First-principles data

Within r2SCAN meta-GGA, SiGe$_{5}$ (I$\bar{4}$m2) is found to have a formation energy of 0.01 eV/atom.

Ge$_{5}$SiN$_{8}$ (I$\bar{4}$) was studied in vdW-DF-cx (remark: doubtful: it includes the strain energy of another functional's geometry), where its formation energy equals -0.37 eV/atom.

VSn2S6 (P-3m1) (at 1 GPa) was studied in rev-vdW-DF2, where its spin polarization around the Fermi energy equals 81.57 % and its highest spin moment of any atom equals 1.155 μ_B.

Within GGA-PBEsol, GaZn$_{2}$CuS$_{4}$ (I$\bar{4}$2m) is found to have an a-axis lattice constant of 5.320 Å, a c lattice constant of 10.59 Å, a calculated density of 4.347 g/cc, a mean nearest-neighbor separation of 2.287 Å, a shortest Ga–neighbor distance in the first coordination shell of 2.291 Å and a maximum distance from Ga to its first-shell neighbors of 2.291 Å. Measurements on it find a = 5.363, c = 10.587 Å (299 K, diffraction).

LiNi (Pm-3m) was studied in LAK (remark: doubtful), where its N(E) within ~0.2 eV of E$_{F}$ equals 0.672 states/eV per atom.

Within SevenNet-0 (machine-learned potential), Ga$_{8}$P$_{3}$As$_{2}$Sb$_{3}$ (Pm) is found to have a lowest Γ-point phonon frequency excluding acoustic modes (imaginary reported as negative) of 50.74 cm^-1.

Within PBE+D3, AlBNAs (P-6m2) (remark: doubtful: so small a gap may close between the k-points) is found to have a calculated energy band gap of 0.10 eV.

ScBi2FeO6 (R3) (+3% biaxial strain in the (0001) plane, other dimensions held) was studied in mBJ, where its highest spin moment of any atom equals 4.114 μ_B.

InZnNiSb (P3m1) (biaxial ε$_{∥}$ = +1.5%, (0001) plane) was studied in GGA-PBEsol, where its volume per atom equals 19.6 Å3/atom.

Within MACE-MPA-0 (machine-learned potential), AgSbTe$_{2}$ (P4/mmm) is found to have a formation energy of -0.07 eV/atom. In the lab, AgSbTe2 (Fm-3m) shows a formation enthalpy of -44.5 kJ/mol (298 K, EMF).

Within r2SCAN meta-GGA, Ba2CaSn3O9 (Cmmm) (remark: doubtful: it includes the strain energy of another functional's geometry) is found to have a formation energy of -2.42 eV/atom.

Al$_{3}$Y$_{2}$BN$_{6}$ (P3m1) was studied in HSE06 hybrid DFT, where its calculated E$_{g}$^dir equals 2.740 eV.

BaAgAs (P63/mmc) (+1.5% biaxial strain in the (10-10) plane) was studied in MACE-MPA-0 (machine-learned potential), where its energy difference ΔE with respect to the unstrained lattice equals 3.193 meV per atom and its half-trace of the in-plane stress tensor (compression negative) equals 1.172 GPa.

Within GGA-PBEsol, Co$_{11}$Rh (Pmm2) ((100) plane strained biaxially by +4.5%, remaining dimensions unchanged) is found to have a net magnetization of 1.58 μB per atom.

Within GGA-PBE, Ru$_{2}$Si (P6$_{3}$/mmc) (at a pressure of 3 GPa) is found to have a volume per atom of 13.3 Å3/atom.

Within SevenNet-0 (machine-learned potential), Sn$_{2}$HfPb$_{3}$O$_{9}$ (Cmmm) (remark: without LO-TO splitting) is found to have a highest-frequency Γ mode without LO–TO splitting of 769 cm^-1.

Ta2ZnSn (Pmmm) (+0.8% biaxial strain in the (001) plane) was studied in PET-OMAD-S (machine-learned potential) (remark: without LO-TO splitting), where its highest-frequency Γ mode without LO–TO splitting equals 199 cm^-1.

Mo$_{2}$CrTaN$_{4}$ (P$\bar{6}$m2) ([11$\bar{2}$0] axis strained uniaxially by -0.75%) was studied in GGA-PBEsol, where its N(E) within ~0.2 eV of E$_{F}$ equals 0.462 states/eV per atom, its energy difference ΔE with respect to the unstrained lattice equals 0.893 meV per atom and its stress along the uniaxial loading direction (positive for tension) equals -3.972 GPa.

Within GGA-PBE, Ga$_{3}$PAsSb (Imm2) is found to have a volume per atom of 24.7 Å3/atom.

Pd was studied in SCAN, where its N(E) within ~0.2 eV of E$_{F}$ equals 2.020 states/eV per atom and its mean Fermi speed equals 2.979 10⁵ m/s.

Within GGA-PBE, rocksalt ErS ([001] axis strained uniaxially by +2.4%) (remark: not the ground state) is found to have a volume per atom of 22.1 Å3/atom. When unstrained ErS (Fm-3m) is measured, the volume is 20.15 Å³/atom (diffraction).

Within r²SCAN+SOC, ThSbSe (P4/nmm) is found to have a volume per atom of 26.9 Å3/atom.

Within PBE+D3, Bi$_{4}$P (I4/mmm) (remark: doubtful: the k-mesh, or the interpolation on it, may be too coarse) is found to have a N(E) within ~0.2 eV of E$_{F}$ of 0.564 states/eV per atom.

2H-BaCoO3 (P63/mmc) (+1% biaxial strain in the (0001) plane) was studied in GGA-PBEsol, where its net magnetization equals 0.20 μB per atom.